First-principles data

formula & space group & case & expt. & theory & result \\
\hline
ordered Si$_{3.5}$Ge$_{1.5}$C$_{2}$ & Imm2, #44 & N substituting for C (site 1 of 2), 12.5% N & - & DFT-PBEsol & a-axis lattice constant 3.051 Å; b lattice parameter 25.77 Å; cell length c 4.843 Å; ⟨d$_{NN}$⟩ (dopant site, 4-fold coordination) 1.906 Å; relative change in volume per atom -1.331 % \\
MgZnO2 & R3m & under +3% of biaxial strain in the (0001) plane ({111} on the underlying cubic axes) & - & DFT-PBE & a-axis lattice constant 3.369 Å; cell length c 15.57 Å \\
ordered W$_{0.5}$Mo$_{0.5}$STe & - & freestanding sheet, under +2.4% of biaxial strain in its plane & - & DFT-PBEsol & a-axis lattice constant 3.405 Å; b lattice parameter 5.827 Å; z$_{max}$ − z$_{min}$ of the atomic positions 3.615 Å \\
Hf2Ti3N5 & I4/mmm & - & - & DFT-r2SCAN & a-axis lattice constant 3.095 Å; cell length c 21.84 Å \\
Ba$_{2}$TiTaO$_{6}$ & P4/mmm, #123 & - & - & DFT-PBEsol & a-axis lattice constant 4.039 Å; cell length c 8.088 Å \\
ordered Ta$_{0.75}$Nb$_{0.25}$N & Pm, #6 & - & - & DFT-PBE & a-axis lattice constant 5.657 Å; b lattice parameter 3.204 Å; cell length c 5.749 Å; angle between the a and c axes of the conventional cell 90.75 ° \\
Ge3Si & R3m & Al substituting for Ge (next to 4 Ge), 1 in 48 & - & DFT-PBE & a-axis lattice constant 4.013 Å; cell length c 19.68 Å; ⟨d$_{NN}$⟩ (dopant site, 4-fold coordination) 2.466 Å; relative change in volume per atom 0.089 % \\
R8 Ge & R-3 & - & - & DFT-PBE & a-axis lattice constant 10.01 Å; cell length c 5.972 Å \\
Mg3ZnO4 & Cm & F substituting for O (site 4 of 8), 6.25% F & - & DFT-r2SCAN & a-axis lattice constant 10.41 Å; b lattice parameter 3.513 Å; cell length c 10.42 Å; ⟨d$_{NN}$⟩ (dopant site, 5-fold coordination) 2.192 Å; relative change in volume per atom 2.120 % \\
Hf2TiCN2 & P-3m1 & - & - & DFT-PBE & a-axis lattice constant 3.186 Å; cell length c 7.722 Å \\
Y$_{3}$Si$_{2}$I & P-3m1, #164 & - & - & DFT-PBEsol & a-axis lattice constant 4.137 Å; cell length c 10.61 Å \\
barium hexaboride & Pm-3m, #221 & Cs substituting for Ba, 1 in 4 & - & DFT-r2SCAN & a-axis lattice constant 4.287 Å; ⟨d$_{NN}$⟩ (dopant site, 24-fold coordination) 3.156 Å; relative change in volume per atom 1.307 % \\
WSSe & P-3m1 & - & - & PBE+D3(BJ) & a-axis lattice constant 3.215 Å; cell length c 12.47 Å; theoretical density 8.769 g/cm^3; mean NN distance 2.452 Å; mean interlayer distance 6.237 Å \\
titanium disilicide & P2$_{1}$/m, #11 & - & TiSi2 (Fddd): density = 4.07 g/cm³ & DFT-PBEsol & a-axis lattice constant 3.517 Å; b lattice parameter 3.556 Å; cell length c 6.901 Å; theoretical density 4.141 g/cm^3; mean NN distance 2.486 Å; average distance from Si to its 8 nearest neighbors 2.576 Å \\
ordered Ge$_{0.1}$Si$_{0.9}$ & R3m, #160 & As substituting for Si (site 8 of 9), 2.78% As & - & DFT-PBEsol & a-axis lattice constant 3.866 Å; cell length c 47.03 Å; ⟨d$_{NN}$⟩ (dopant site, 4-fold coordination) 2.430 Å; relative change in volume per atom 0.029 % \\
SnBiSbTe$_{4}$ & R3m, #160 & - & - & rev-vdW-DF2 & a-axis lattice constant 4.406 Å; cell length c 41.66 Å; theoretical density 6.827 g/cm^3; mean NN distance 3.104 Å; mean interlayer distance 13.89 Å \\
KLi$_{3}$PbO$_{4}$ & P-1, #2 & - & a = 6.972, b = 5.925, c = 5.931 Å (X-ray diffraction, on the paper's own axes) & DFT-r2SCAN & a-axis lattice constant 5.917 Å; b lattice parameter 5.934 Å; cell length c 6.945 Å; theoretical density 4.970 g/cm^3; mean NN distance 2.043 Å; average nearest-neighbor distance for potassium atoms 2.616 Å \\
ordered GaP$_{0.25}$Sb$_{0.75}$ & Amm2, #38 & - & - & DFT-PBEsol & a-axis lattice constant 4.203 Å; b lattice parameter 8.413 Å; cell length c 11.90 Å; theoretical density 5.328 g/cm^3; mean NN distance 2.507 Å; average distance from Ga to its 4 nearest neighbors 2.578 Å \\
indium arsenide & Pa-3, #205 & - & InAs (F-43m): density = 5.5 g/cm³ (solid at its melting point) & DFT-r2SCAN & a-axis lattice constant 7.476 Å; theoretical density 6.033 g/cm^3; mean NN distance 2.619 Å; minimum distance between any two atoms 2.619 Å \\
ordered Sn$_{0.25}$Si$_{0.75}$C & P3m1, #156 & Bi substituting for Sn, 1 in 4 & - & DFT-PBEsol & a-axis lattice constant 3.200 Å; cell length c 10.67 Å; ⟨d$_{NN}$⟩ (dopant site, 4-fold coordination) 2.221 Å; relative change in volume per atom 1.387 % \\
SiS2 & P42/nmc & - & SiS2 (orthorhombic, Ibam): density = 2.02 g/cm³ & r2SCAN+D3(BJ) & a-axis lattice constant 3.355 Å; cell length c 11.03 Å; theoretical density 2.466 g/cm^3; mean NN distance 2.145 Å; mean interlayer distance 5.515 Å \\
Mo4S4Se3Te & P3m1 & In substituting for Mo (site 1 of 4), 1 in 12 & - & PBE+D3(BJ) & a-axis lattice constant 3.246 Å; cell length c 25.33 Å; ⟨d$_{NN}$⟩ (dopant site, 6-fold coordination) 2.839 Å; relative change in volume per atom 1.701 % \\
L10 NiPd & P4/mmm, #123 & - & - & DFT-PBEsol & a-axis lattice constant 2.663 Å; cell length c 3.557 Å; theoretical density 10.87 g/cm^3; mean NN distance 2.590 Å; minimum distance between any two atoms 2.590 Å \\
HfZrSeTe3 & P3m1 & - & - & PBE+D3(BJ) & a-axis lattice constant 3.834 Å; cell length c 25.70 Å \\
TiMo6 & C2/m & - & - & DFT-PBEsol & a-axis lattice constant 17.92 Å; b lattice parameter 4.412 Å; cell length c 2.726 Å; theoretical density 9.663 g/cm^3; mean NN distance 2.684 Å; angle between the a and c axes of the conventional cell 95.99 ° \\
indium bismuthide & - & slab cut parallel to the (100) plane, about 10 Å thick & - & DFT-PBE & a-axis lattice constant 4.961 Å; b lattice parameter 5.085 Å; mean NN distance 3.176 Å; z$_{max}$ − z$_{min}$ of the atomic positions 7.354 Å \\
Fe2Ni3 & R-3m & - & - & DFT-PBE & a-axis lattice constant 2.511 Å; cell length c 30.99 Å \\
RuCoNiAl3 & P3m1 & Pd substituting for Ru, 16.7% Pd & - & DFT-PBE & a-axis lattice constant 4.134 Å; cell length c 5.072 Å; ⟨d$_{NN}$⟩ (dopant site, 8-fold coordination) 2.574 Å; relative change in volume per atom 0.563 % \\
H4NF & P63mc & O substituting for F, 12.5% O & - & DFT (LDA) & a-axis lattice constant 4.349 Å; cell length c 6.976 Å; ⟨d$_{NN}$⟩ (dopant site, 4-fold coordination) 1.537 Å; relative change in volume per atom -0.659 % \\
ordered AlSe$_{0.875}$S$_{0.125}$ & P3m1, #156 & Te substituting for Se (site 4 of 7), 1 in 28 & - & PBE+D3(BJ) & a-axis lattice constant 3.721 Å; cell length c 32.43 Å; ⟨d$_{NN}$⟩ (dopant site, 3-fold coordination) 2.620 Å; relative change in volume per atom 0.815 % \\
WMoAl10 & P312 & - & - & DFT-PBE & a-axis lattice constant 4.913 Å; cell length c 8.879 Å \\
CoAg$_{3}$Al$_{6}$ & P3m1, #156 & Pb substituting for Al (next to 1 Co), 1 in 18 & - & DFT-PBE & a-axis lattice constant 4.336 Å; cell length c 10.66 Å; average distance from the dopant site to its nearest neighbor 2.611 Å; relative change in volume per atom 3.251 % \\